First-principles data

The (110) face of CsCl-type nickel monoaluminide (slab thickness = 6.1 Å) was studied in DFT-LDA, where its density of states within about 0.2 eV of the Fermi energy equals 0.501 states/eV per atom.

L11 PtCu was studied in GGA-PBE, where its cell volume per atom equals 14.0 Å³/atom.

Within HSE06+D3(BJ), the (110) face of zinc-blende tin carbide (No. 216) (H-terminated 5.3 Å slab) is found to have a theoretical band-gap energy of 3.13 eV.

The (001) face of rock-salt lithium iodide (slab thickness = 5.9 Å) was studied in RPBE (remark: doubtful: it includes the strain energy of another functional's geometry), where its surface energy equals 0.00 J/m2.

The (110) face of zinc-blende aluminum arsenide (No. 216) (slab thickness = 16.2 Å) was studied in GGA-PBEsol, where its ionisation energy equals 5.35 eV. Measurements on AlAs (F-43m) find an ionisation energy of 6 eV.

monoclinic ordered NaMgSb0.25P0.75 (No. 8) was studied in BLYP (remark: doubtful: it includes the strain energy of another functional's geometry), where its formation energy equals -0.60 eV per atom.

monoclinic ordered Ga0.6Al0.4P0.2As0.8 (No. 8) was studied in r2SCAN meta-GGA (remark: doubtful: it includes the strain energy of another functional's geometry), where its formation energy equals -0.53 eV per atom.

hcp yttrium (No. 194) was studied in GGA-PBEsol, where its density of states within about 0.2 eV of the Fermi energy equals 1.945 states/eV per atom and its average electron speed at the Fermi level equals 2.591 10⁵ m/s.

Within r2SCAN meta-GGA, Mg at the Zn position in beta-brass (CuZn) (No. 221) (1 of 16 replaced) is found to have an energy of substitution of 0.08 eV.

Within r2SCAN meta-GGA, the (100) surface of Ga4AlPAs4 (Imm2) (6.0 Å film) is found to have an ionisation energy of 5.42 eV.

Within PBE+D3, the (10-10) face of hexagonal InAlO3 (No. 194) (slab thickness = 11.3 Å) (remark: doubtful: it includes the strain energy of another functional's geometry) is found to have a surface energy of 1.27 J/m2.

Within GGA-PBEsol, Sn at the As position (next to 4 Ga) in trigonal Ga2AlPAs2 (No. 156) (1 of 8 replaced) (remark: doubtful: it includes the strain energy of another functional's geometry) is found to have an energy of substitution of 1.56 eV.

The (010) face of monoclinic ordered Al0.25Ga0.75N (No. 8) (slab thickness = 6.3 Å) was studied in GGA-PBEsol, where its surface energy equals 1.98 J/m2.

Co2GaAs (P21) was studied in SevenNet-l3i5 (machine-learned potential), where its formation energy equals -0.26 eV per atom.

Within DFT-LDA, trigonal ordered W0.5Mo0.5S1.5Se0.5 (No. 156) is found to have a theoretical maximum bandgap in the neighbourhood of the Fermi energy of 0.788 eV and a theoretical electronic gap between occupied and empty levels of 0.788 eV.

The (100) face of orthorhombic Cd3SeTe2 (No. 44) (slab thickness = 4.5 Å) was studied in WC, where its CBM depth below vacuum equals 3.28 eV.

rhombohedral GeCrTe3 (No. 148) was studied in DFT-LDA (remark: doubtful), where its direction-averaged hole mass mh (harmonic mean) equals 0.338 m_e.

Within rev-vdW-DF2, a neutral Sb vacancy (site 2 of 3) in trigonal GeBiSb3Te7 (No. 156) (supercell size: 36 atoms, reference: pure elements) is found to have an energy of formation of 1.76 eV.

Mo at the Ta position in orthorhombic Ta2O5 (tantalum pentoxide) (No. 55) (1 of 8 replaced) was studied in PBEsol+U, where its net μ_spin per cell equals 1 Bohr magnetons and its maximum site-projected spin moment equals 0.799 Bohr magnetons.

A 2D form of rhombohedral BiSbSeTe2 (No. 160) (3 ML) was studied in revPBE+D3(BJ), where its cleavage energy equals 0.68 J/m2.

Within PET-OMat-S (machine-learned potential), the (010) face of orthorhombic PtPdSi2 (No. 26) (slab thickness = 6.1 Å) is found to have a surface energy of 1.72 J/m2.

Within MACE-MPA-0 (machine-learned potential), ZrIn2N3 (Immm) is found to have a cell volume per atom of 13.2 Å³/atom.

tetragonal Lu2Si3N4O3 (No. 113) was studied in MACE-MPA-0 (machine-learned potential), where its formation energy equals -2.19 eV per atom.

Within PBEsol+D3(BJ), a 2D form of monoclinic ordered Mg0.5Zn0.5Cl2 (No. 10) (2 ML) is found to have a CBM depth below vacuum of 3.57 eV.

orthorhombic ordered W0.5Mo0.5 (No. 67) was studied in GGA-PBEsol, where its cell volume per atom equals 15.5 Å³/atom.

Ru at the Co position in hexagonal RhCo (No. 187) (1 of 18 replaced) was studied in r2SCAN meta-GGA, where its density of states within about 0.4 eV of the Fermi energy equals 0.877 states/eV per atom, its near-EF spin polarization equals -31.67 %, its net μ_spin per cell equals 45.82 Bohr magnetons and its maximum site-projected spin moment equals 2.193 Bohr magnetons.

Within r2SCAN meta-GGA, the (11-20) face of trigonal NiTeSe (No. 156) (slab thickness = 5.6 Å) is found to have a density of states within about 0.2 eV of the Fermi energy of 0.633 states/eV per atom.

fcc nickel was studied in DFT-LDA, where its total magnetic moment per atom equals 0.64 μB/atom. As measured, it has a saturation moment per atom of 0.62 μB (experimental value quoted from the CRC Handbook).

Neutral Li in an interstitial position in trigonal Al4N3P (No. 156) (32-atom simulation cell) was studied in GGA-PBEsol, where its maximum atomic displacement in the host lattice equals 0.328 Å.

The (110) surface of NbP (I41md) (5.9 Å film) was studied in PW91, where its E_vac − EF equals 3.89 eV.

A neutral Si interstitial in hexagonal diamond Si (P63/mmc) (36-atom cell, from the pure elements) was studied in DFT-LDA (remark: doubtful: it includes the strain energy of another functional's geometry), where its energy of formation equals 3.11 eV.

Within SCAN, rhombohedral ReAg2Cl6 (No. 148) is found to have a maximum site-projected spin moment of 2.375 Bohr magnetons.